Simulation summary

compound, symmetry, system, measured, theory, remark, result
CdZnTe2, "Pmn21, No. 31", -, -, PET-OMAD-S (machine-learned potential), -, atomic volume 31.0 Å³ per atom
ferroelectric lithium niobate, "R3c, No. 161", starting from the monoclinic Cc structure, "density 4.65 g/cm³ (trigonal), a = 5.15, c = 13.863 Å (ferroelectric, single crystal, hexagonal axes)", DFT (PBE), -, volumetric mass density 4.506 g cm⁻³; nearest-neighbor distance averaged over all atoms 1.924 Å; unit-cell edge length a 5.190 Å; c-axis lattice parameter 14.02 Å; shortest Nb nearest-neighbor distance 1.884 Å
gamma-indium monoselenide, "R3m, No. 160", under biaxial strain of +1% in the (0001) plane, "unstrained InSe (γ (3R), R3m): highest zone-centre phonon 225 cm⁻¹ (single crystal, A1 nonpolar mode, Raman scattering)", PET-MAD-S 1.6+D3(BJ) (machine-learned potential), without LO-TO splitting, maximum zone-center phonon frequency (no LO-TO splitting) 230 cm^-1
rock-salt MgSe, Fm-3m, "+2.4% biaxial strain in the (111) plane, other dimensions held", -, DFT (PBEsol), -, energy difference ΔE with respect to the unstrained lattice 10.74 meV/atom; direction-averaged in-plane stress σip (positive for tension) 3.438 GPa
MgPbO2, "P4/nmm, No. 129", -, -, LAK, -, atomic volume 19.0 Å³ per atom
IrBi2, "P21/c, No. 14", -, "band gap 0 eV (monoclinic, a metal, no gap)", HSE06 hybrid DFT, "doubtful: the step to a band edge, which was taken from another method's bands, may not hold here", calculated band gap 0.00 eV
B1 germanium carbide, -, -, -, PBEsol+D3(BJ), -, ΔHf 1.06 eV atom⁻¹
silicon diselenide (SiSe2), "I-42d, No. 122", cell parameters taken from SiS2, unstrained SiSe2 (phase not stated): band gap 2.4 eV, GW (G0W0@PBE), -, calculated band gap 2.14 eV
CdZn4S5, "I-4m2, No. 119", -, -, PBE+D3, -, electron band mass 0.16 m_e
IrTe2, P-3m1, -, "IrTe2 (C2): volume 23.77 Å³/atom (100 K, diffraction)", DFT-LDA, -, atomic volume 23.5 Å³ per atom
α-quartz silica, "P3221, No. 154", under biaxial strain of -0.5% in the (0001) plane, "unstrained SiO2 (P42/mnm): optical gap 8.75 eV (single crystal, 290 K, optical absorption threshold)", DFT (PBEsol), -, calculated smallest valence-to-conduction band gap at the same k-point 6.048 eV
BaLuMn4O7, Cc, -, -, PBE+U, -, net magnetic moment μ 0.08 μB per atom
YSc2Al3N6, "C2/m, No. 12", under biaxial strain of -1% in the (001) plane, -, DFT (PBEsol), -, lowest ω_opt(Γ) (< 0 if imaginary) -84.25 cm^-1; one-third of the trace of the high-frequency dielectric tensor 8.078; n∞ (orientational average) 2.842
titanium orthosilicate (TiSiO4), "C2, No. 5", 12 GPa, -, rigid-ion Morse (force field), -, atomic volume 12.9 Å³ per atom
RbTiSSe, Pmm2, on the lattice of KTiSSe, -, r2SCAN meta-GGA, -, net magnetic moment μ 0.25 μB per atom
LiO3Cl, Pnma, -, -, PBE0@PBE, -, calculated smallest valence-to-conduction band gap at the same k-point 7.389 eV